compound  space group  system  functional  remark  result  measured
InScZnO4  R3m  -  GGA-PBEsol  -  static relative permittivity 13.6  -
orthorhombic IrAlO4  No. 47  Pmmm chemical order, 0% hetero-pairs  MACE-MPA-0 (machine-learned potential)  -  average volume per atom 10.3 Å³/atom  -
monoclinic ordered Mg1.5Cd0.5Hf2Pd3  No. 6  -  PET-OMat-S (machine-learned potential)  -  isotropic shear modulus μ (Hill approximation) 29.79 GPa; Hill-averaged Young's modulus 81.70 GPa; Voigt-Reuss-Hill Poisson ratio ν_VRH 0.371; speed of sound (longitudinal, polycrystalline) 3.902 km/s; S-wave velocity of the polycrystalline material 1.765 km/s; elastic-constant Debye temperature T_D 221.8 K  -
rhombohedral KPF6  No. 148  sheared by +5.4% between the [0001] and [11-20] axes  optB88-vdW  -  computed smallest direct gap 7.566 eV  -
monoclinic TiMoReSe6  No. 8  -  SCAN  -  density of states within about 0.2 eV of the Fermi energy 0.227 states/eV per atom  -
rhombohedral CaZnPH  No. 166  -  GGA-PBEsol  -  incompressibility 66 GPa  -
tetragonal CdBeZn2S4  No. 121  -  GGA-PBEsol  -  onset of the high-absorption region (α ≥ 10/μm) 3.555 eV; R at 589 nm 21.74 %; refractive index n (λ = 589 nm) 2.747; imaginary part of the refractive index at 589 nm 0.001; refractive index n (λ = 193 nm) 2.350; imaginary part of the refractive index at 193 nm 2.334  -
orthorhombic LuScMn4C4  No. 22  (001)-plane biaxial strain: +3.6%  AM05  -  density of states within about 0.2 eV of the Fermi energy 0.835 states/eV per atom  -
SrZrN2  I-42d  -  HSE  -  CBM effective mass 0.51 m_e  -
C8H18N2Te4  C2/m  -  HSE12  -  computed smallest direct gap 1.981 eV; hole effective mass (harmonic mean over directions) 0.973 m_e  -
trigonal Hf2TiSSe5  No. 156  -  rev-vdW-DF2  -  computed VBM–CBM gap 0.00 eV  -
cubic ZrBi  No. 198  -  GGA-PBEsol  -  lowest zone-centre optic mode frequency (negative when imaginary) 72.39 cm-1  -
tetragonal Ba4BiTe2Br  No. 139  -  PET-OMAD-S+D3(BJ) (machine-learned potential)  -  isotropic shear modulus μ (Hill approximation) 16.19 GPa; Hill-averaged Young's modulus 41.80 GPa; c11 86.37 GPa; c12 8.44 GPa; c13 8.35 GPa; c33 76.58 GPa  -
Ca4Mn3Zn  Pmm2  at 3 GPa  r²SCAN  -  average volume per atom 25.2 Å³/atom  -
monoclinic AgCdSbS4  No. 5  C2 ordered phase  r²SCAN  doubtful  CBM effective mass 6.85 m_e  -
rhombohedral FeBr3  No. 148  -  r²SCAN+rVV10  not the ground state  maximum atom-resolved spin moment 3.974 μB  ordered moment 4.9 μB (single crystal, for Fe, 4.8 K, single-crystal neutron diffraction)